First-principles data

[r2SCAN] Hf2ZrCN2 (space group P3m1), +1.5% uniaxial strain along [11-20]: a-axis lattice constant = 3.253 Å, c = 7.917 Å, density ρ = 11.07 g cm⁻³, mean NN distance = 2.254 Å, minimum first-shell distance around Zr = 2.304 Å, longest center-to-vertex distance in the Zr coordination polyhedron = 2.384 Å
[r2SCAN] beryllium sulphide (BeS) (space group P42/mnm), +0.5% uniaxial strain along [001]: a-axis lattice constant = 5.904 Å, c = 3.480 Å, density ρ = 2.249 g cm⁻³, mean NN distance = 2.093 Å, minimum first-shell distance around Be = 2.093 Å, longest center-to-vertex distance in the Be coordination polyhedron = 2.134 Å; vs measured: unstrained BeS (ZnS type, F-43m): density 2.36 g/cm³
[r2SCAN] Mg3AuN (space group Pm-3m): a-axis lattice constant = 4.229 Å, density ρ = 6.234 g cm⁻³, mean NN distance = 2.290 Å
[r2SCAN] AcHgO6I (space group P312), +3% biaxial strain in the (0001) plane: a-axis lattice constant = 5.813 Å, c = 4.940 Å, density ρ = 7.470 g cm⁻³, mean NN distance = 2.029 Å, minimum first-shell distance around Hg = 2.395 Å, longest center-to-vertex distance in the Hg coordination polyhedron = 2.395 Å
[r2SCAN] rocksaline MgMoN2, +0.8% biaxial strain in the (11-20) plane: a-axis lattice constant = 2.926 Å, c = 10.60 Å, density ρ = 6.300 g cm⁻³, mean NN distance = 2.131 Å, minimum first-shell distance around N = 2.122 Å, longest center-to-vertex distance in the N coordination polyhedron = 2.168 Å; vs measured: unstrained MgMoN2 (P63/mmc): a = 2.911, c = 10.55 Å (powder XRD)
[rVV10] ordered NbSe0.75S1.25 (space group Cm): a-axis lattice constant = 11.95 Å, lattice parameter b = 6.901 Å, c = 6.108 Å, density ρ = 5.069 g cm⁻³, mean NN distance = 2.537 Å, angle β between the conventional lattice vectors a and c = 90.75 deg
[r2SCAN+rVV10] PdSiS3 (space group C2/m), -0.75% uniaxial strain along [010]: a-axis lattice constant = 14.02 Å, lattice parameter b = 3.377 Å, c = 9.118 Å, density ρ = 3.707 g cm⁻³, mean NN distance = 2.178 Å, minimum first-shell distance around Si = 2.135 Å
[HSE06] Pb3CdS2Se2 (space group R3m): a-axis lattice constant = 4.202 Å, c = 41.19 Å, density ρ = 7.561 g cm⁻³, mean NN distance = 2.938 Å, minimum first-shell distance around Pb = 2.966 Å, longest center-to-vertex distance in the Pb coordination polyhedron = 3.059 Å